First-principles data

crystal, symmetry, system, method, remark, result, expt.
BiNi6PO12, F-43m, -, PBE+U, -, largest atomic spin magnetic moment 1.670 μB, -
ruthenium iridium silicide RuIrSi4, R-3m, "(0001) biaxial strain, ε = +1%", PW91, -, density of states within about 0.2 eV of the Fermi energy 0.534 states/eV per atom, -
Ga2Se2Te, R3m, -, PBE+D3(BJ), -, volume 23.0 Å³ per atom, Ga2Se2Te (I41md): volume 28.26 Å³/atom (diffraction)
Tl3PBr6, Fm-3m, pressure: 1 GPa, DFT (PBE), -, volume 34.3 Å³ per atom, -
cobalt hafnium niobium silicide Co4HfNbSi4, Cmmm, -, DFT (PBE), -, mass density 7.854 g/cc; mean nearest-neighbour distance 2.351 Å; cell length a 5.201 Å; b-axis length 9.681 Å; c lattice constant 5.202 Å; mean bond length between the Nb site and its 16 nearest neighbours 2.942 Å, -
platinum thallium bismuth iodide Pt4Tl2Bi3I3, -, nanosheet, HSE06@PBE, -, theoretical smallest valence-to-conduction band gap at the same k-point 1.786 eV, -
ScPb2NbO6, Amm2, -, DFT (PBEsol), -, B0 109 GPa, -
titanium zirconium oxide TiZrO4, R-3m, -, DFT (PBEsol), -, volume 10.0 Å³ per atom, -
manganese iron nitride Mn2Fe2N, Cmmm, -, DFT (PBE), doubtful, density of states within about 0.2 eV of the Fermi energy 0.991 states/eV per atom; spin polarisation in the vicinity of the Fermi level -0.16 %, -
gallium aluminum arsenide Ga2AlAs3, P3m1, -, GLLB-SC, -, hole effective mass (harmonic mean over directions) 0.157 mₑ, -
MnTe, P63/mmc, -, DFT (PBEsol), -, mean carrier speed at the Fermi energy 3.341 10⁵ m/s; largest atomic spin magnetic moment 3.744 μB, "ordered moment 4.8 μB (hexagonal NiAs type, for Mn, neutron diffraction)"
hexagonal Ge2Bi2Te5, -, "(0001) biaxial strain, ε = -0.5%", HSE06@PBE, -, theoretical smallest valence-to-conduction band gap at the same k-point 1.053 eV, -
NiCo2TiAl2, P-4m2, -, SevenNet-0 (machine-learned potential), without LO-TO splitting, maximum zone-center phonon frequency (no LO-TO splitting) 493 1/cm, -
InGaP2, P-4m2, on the lattice of InGaAs2, DFT (PBE), -, B0 31 GPa, -
Cu2SnBi, P-6m2, -, DFT (PBEsol), -, formation energy per atom 0.02 eV per atom, -
brezinaite (Cr3S4), C2/m, -, HSE06 hybrid DFT, not the ground state, magnetic moment per atom 1.43 μB/atom, -
rhombohedral Sb, R-3m, "(10-10) biaxial strain, ε = -2.25%", DFT (PBE), "doubtful: the k-mesh, or the interpolation on it, may be too coarse", density of states within about 0.2 eV of the Fermi energy 0.106 states/eV per atom, -
CaMgTe2, P3m1, -, PET-MAD-S 1.6 (machine-learned potential), -, volume 38.8 Å³ per atom, -
Cu2PbGeS4, I-4, -, DFT (PBEsol), -, volume 21.2 Å³ per atom, -
CdZn5S3Se3, Cm, "(100) biaxial strain, ε = +1.5%", DFT-LDA, -, volume 21.4 Å³ per atom, -
Mo-Fe-Ni compound MoFeNi2, Pmmm, -, DFT-LDA, -, density of states within about 0.4 eV of the Fermi energy 1.051 states/eV per atom; largest atomic spin magnetic moment 2.013 μB, -
wurtzite MgTe, P63mc, -0.75% biaxial strain in the (0001) plane, GW (G₀W₀@PBE), -, theoretical band gap 3.58 eV, "unstrained MgTe (β, wurtzite, P63mc): band gap 3.49 eV (direct)"
NaCuSe, P4/nmm, -1% uniaxial strain along [110], DFT (PBEsol), -, lowest optical phonon frequency at Γ (imaginary shown as negative) 51.54 1/cm, -
GeSi2N4, P21/m, -, rSCAN, -, hole effective mass (harmonic mean over directions) 1.121 mₑ, -
thulium antimonide TmSb, Fm-3m, -, DFT (PBEsol), without LO-TO splitting, maximum zone-center phonon frequency (no LO-TO splitting) 140 1/cm, -
Ge2BiSbTe5, P1, "ordered, space group P1, 33% unlike pairs", DFT (PBEsol), -, volume 30.4 Å³ per atom, -
tungsten molybdenum selenide WMoSe4, P-6m2, "(0001) biaxial strain, ε = +1%", PBE+D3(BJ), -, perpendicular strain ε⊥ along the (0001) normal -0.389 %, -
CdI2-type SnSe2, -, "ε_[1-100] = +1%, uniaxial", PBE+D3(BJ), -, average Poisson strain -0.326 %, -
sodium manganese oxide Na5MnO4, Pmn2_1, ferromagnetically ordered, DFT (PBE), -, largest atomic spin magnetic moment 3.382 μB, -
TaSi, Fm-3m, -, DFT (PBE), -, volume 17.1 Å³ per atom, -
BiSbSe2Te, -, nanosheet, r2SCAN+D3(BJ), -, IP 5.80 eV, -
wurtzite ZnO, P63mc, "+1.6% uniaxial strain along [1-100], other dimensions held", HSE06@PBE, -, theoretical band gap 2.41 eV, unstrained ZnO (P63mc): band gap 3.3 eV (298 K)